Calculated properties

With r2SCAN meta-GGA, we obtain for niobium hemicarbide [Pnnm] a density of states within about 0.2 eV of the Fermi energy of 0.389 states/eV per atom.
Calculations on CrCs2I6Na [P-3m1] with HSE06 hybrid DFT yield a net magnetic moment μ of 0.30 μB per atom.
Calculations on C4H12F4O2Se2Pb2 [P-1] (under 4.5 GPa pressure) with rVV10 yield a calculated band gap Eg of 3.45 eV.
With TPSS, we obtain for GeMg2O8SiZn2 [Cm] a calculated band gap Eg of 2.30 eV.
Calculations on As2Bi2Ni2Pd2Zr3 [Pm] with HSE06 hybrid DFT yield a density of states within about 0.4 eV of the Fermi energy of 0.240 states/eV per atom.
With GGA-PBEsol, we obtain for CoPtW2 [Pmmm] (using the W2IrPt cell parameters) a bulk modulus B0 of 229 GPa.
Calculations on ordered Mg0.5Cd0.5Te [Amm2] with r2SCAN meta-GGA yield an average volume per atom of 35.0 Å^3/atom.
Calculations on Cu2Ge [Pnma] with HSE06 hybrid DFT (remark: doubtful: it includes the strain energy of another functional's geometry) yield a ΔE (vs. Fm-3m phase) of -104.9 meV atom⁻¹.
Calculations on GeH3F2NOS [P-1] (at 0.5 GPa) with rVV10 yield an average volume per atom of 12.9 Å^3/atom.
Calculations on CaCoCu4O6 [Pmm2] with PET-OMat-S (machine-learned potential) (remark: without LO-TO splitting) yield an ω_max(Γ) of 573 cm⁻¹.
With HSE06 hybrid DFT, we obtain for AsCaHMn [P4/nmm] (under 15 GPa pressure) a calculated band gap Eg of 0.00 eV.
With HSE06 hybrid DFT, we obtain for Al3PtTa2 [R-3m] a density of states within about 0.2 eV of the Fermi energy of 0.341 states/eV per atom.
Calculations on Al4PAsSb2 [Cm] (+1.5% uniaxial strain along [001]) with GGA-PBEsol (remark: doubtful) yield an average electron effective mass of 0.33 m0.
With DFT-LDA, we obtain for TaPtTe5 [Cmcm] (-1.5% biaxial strain in the (010) plane) a density of states within about 0.4 eV of the Fermi energy of 0.285 states/eV per atom.
With PBEsol+DMFT, we obtain for FePdRh [P4/nmm] a maximum long-time d-shell magnetic moment in the paramagnetic phase of 2.555 Bohr magnetons and a largest instantaneous d-electron local moment of 2.810 Bohr magnetons.
With MS-PBEl, we obtain for Hf2OSn [Fdd2] (under 8 GPa pressure) a density of states within about 0.2 eV of the Fermi energy of 0.264 states/eV per atom.
With SCAN, we obtain for BaI6SrTl2 [R3] an enthalpy of formation of -1.58 eV atom⁻¹.
Calculations on Ca2GdIr [Cmcm] with rVV10+U yield a net magnetic moment μ of 1.81 μB per atom.
With r²SCAN+rVV10, we obtain for Pb5SnS5Te [P3m1] (-1% biaxial strain in the (0001) plane) an energy relative to the unstrained structure of 1.314 meV atom⁻¹ and a mean in-plane stress σ∥ (positive = tensile) of -0.693 GPa.
Calculations on CdO6Sr4Zn [C2/m] with HSE06 hybrid DFT yield a length of lattice vector a of 5.350 Å, a b lattice parameter of 13.36 Å, a c of 5.345 Å, a crystal density of 5.494 g/cc, a mean nearest-neighbor separation of 2.202 Å and a ∠(a, c) of the conventional cell of 98.93 deg.
With HSE12s, we obtain for AlGa2N3Ti6 [C2/c] (remark: doubtful: it includes the strain energy of another functional's geometry) a total energy minus that of the C2/m configuration in which 67% of pairs are unlike of -0.018 meV atom⁻¹.
Calculations on ordered Hf0.75Zr0.25S2 [R-3m] (+3.6% strain along [1-100], no Poisson relaxation) with SCAN0 (remark: doubtful: the step to a band edge, which was taken from another method's bands, may not hold here) yield a calculated band gap Eg of 2.78 eV.
With MACE-MPA-0 (machine-learned potential), we obtain for Co8Pt [I4/mmm] an elastic stiffness coefficient c44 of 144.7 GPa, a Poisson's ratio (Voigt–Reuss–Hill average) of 0.275, a longitudinal wave velocity of the polycrystalline aggregate of 5.788 km s⁻¹, a transverse acoustic velocity vT in polycrystalline form of 3.224 km s⁻¹ and an elastic-constant Debye temperature TD of 472.9 K.
With LC-ωPBE, we obtain for AsCuK4LiSb [Cm] a calculated band gap Eg of 5.71 eV.
Calculations on Al4As3In3P4 [R3m] (under 6 GPa pressure) with GGA-PBEsol yield an average volume per atom of 21.9 Å^3/atom.
With N12, we obtain for RbMnCl3 [P4/mbm] (spins up-up-down) a net magnetic moment μ of 0.33 μB per atom.
With GGA-PBEsol, we obtain for CdHgSeTe [Pmm2] ((010) biaxial strain, ε = +1%) a calculated band gap Eg of 0.00 eV.
Calculations on Ir2NiPtSi4 [Amm2] with PBEsol+DMFT yield a calculated band gap Eg of 0.00 eV.
Calculations on AsIn6N5 [P31m] with PET-OMAD-S (machine-learned potential) yield an average volume per atom of 17.2 Å^3/atom.
Calculations on BC8 elemental silicon (-1.5% axial strain in the [110] direction) with r2SCAN meta-GGA yield an average volume per atom of 18.2 Å^3/atom. In experiments on unstrained Si (Ia-3), the volume is 18.26 Å³/atom (diffraction).
Calculations on CHf2Mn2Si2 [I4/mmm] with HSE06 hybrid DFT (remark: doubtful) yield a lowest ω_opt(Γ) (< 0 if imaginary) of 98.50 cm⁻¹.
With AM05, we obtain for platinum manganese [P4/mmm] a net magnetic moment μ of 0.00 μB per atom.